- cubic GeTe: DFT-LDA calculated smallest direct gap 0.218 eV
- tetragonal perovskite BaPbO3: LAK formation energy -1.99 eV per atom
- oP10-CrB4: MACE-MPA-0 (machine-learned potential) volume 7.5 Å³ per atom; vs observed: CrB4 (Immm): volume 7.45 Å³/atom (diffraction)
- Cu2InGaS4 (I-4, No. 82), constrained to the Cu2InGaSe4 lattice: DFT (PBEsol) mean distance to the nearest neighbour 2.437 Å, mean distance from the S site to its 4 nearest neighbours 2.461 Å
- Al4Te2SeS (P3m1, No. 156), constrained to the Ga4Te2SeS lattice: PBEsol+D3 electron effective mass 0.40 electron masses
- YInN2 (P4/nmm, No. 129), [110] axis strained by +1.6%, remaining dimensions unchanged: HSE06@PBE calculated smallest direct gap 1.794 eV
- Al6Se5S, two-dimensional (2D) nanosheet: HSE06@PBE electron affinity 3.61 eV
- PbSe, sheet, +1% biaxial strain in its plane: LAK electron effective mass 0.15 electron masses
- KAg2AsO4 (I-42m, No. 121), under uniaxial strain of +1.5% in the [110] direction: DFT (PBE) lattice constant a 6.016 Å, lattice constant c 7.158 Å, density 5.049 g/cm³, mean distance to the nearest neighbour 2.045 Å, shortest distance from O to its first shell of neighbours 1.737 Å, longest distance from O to its first shell of neighbours 1.741 Å; vs observed: unstrained KAg2AsO4 (I-42m): a = 5.903, c = 7.082 Å (293 K, diffraction)
- Ti2CSn MAX phase (P63/mmc, No. 194), biaxially strained by +0.8% in the (0001) plane: PET-MAD-S 1.6 (machine-learned potential) lowest optical phonon at the zone centre (negative if imaginary) 58.75 cm⁻¹
- GaTe, sheet, on the lattice of GaSe: DFT (PBE) ionization energy 4.46 eV
- FeRhNi2 (Pmm2): MACE-MPA-0 (machine-learned potential) shear modulus (Hill average) 97.48 GPa, Young's modulus (Hill average) 252.6 GPa, Poisson's ratio (Hill average) 0.296, longitudinal speed of sound in a polycrystal 5.976 km/s, transverse speed of sound in a polycrystal 3.219 km/s, elastic Debye temperature 464.9 K
- GeBi2Te4, two-dimensional (2D) nanosheet: HSE06@PBE calculated band gap 0.85 eV
- Al3P2As (Imm2, No. 44): HSE06@PBE calculated band gap 2.15 eV
- Ta3Nb3Sn2 (R32): LAK (remark: doubtful: it includes the strain energy of another functional's geometry) formation energy -0.07 eV per atom
- Tl2Te5 (I4/m, No. 87): DFT (PBE) formation energy -0.04 eV per atom
- AuCu2Sn (F-43m, No. 216): SevenNet-l3i5 (machine-learned potential) volume 16.5 Å³ per atom
- Au2NiAg (F-43m, No. 216), external pressure of 10 GPa: DFT (PBEsol) (remark: doubtful) density of states within about 0.2 eV of the Fermi level 0.465 states/eV per atom
- LaCuOS (P4/nmm, No. 129), under uniaxial strain of -3% in the [110] direction: PET-MAD-S 1.6 (machine-learned potential) volume 16.6 Å³ per atom; vs observed: unstrained LaCuOS (P4/nmm): volume 17.00 Å³/atom (diffraction)
- WNb2 (P-3m1, No. 164): r2SCAN meta-GGA lowest optical phonon at the zone centre (negative if imaginary) 148.3 cm⁻¹
- NaInS2 (R-3m, No. 166), constrained to the NaBiS2 lattice: DFT (PBE) (remark: doubtful; without LO-TO splitting) highest zone-center phonon 237 cm⁻¹; vs observed: NaInS2 (rhombohedral layered, R-3m): highest zone-centre phonon 293 cm⁻¹ (film, 300 K, Raman)
- Pb2MnN2 (I4/mmm, No. 139): DFT (PBEsol) calculated band gap 0.00 eV
- YH2F (P4/mmm, No. 123): DFT (PBEsol) formation energy -1.51 eV per atom
- Hf3TiO8 (Amm2), on the lattice of Hf3ZrO8: DFT (PBEsol) (remark: doubtful) hole mass (harmonic mean over directions) 1.583 m_e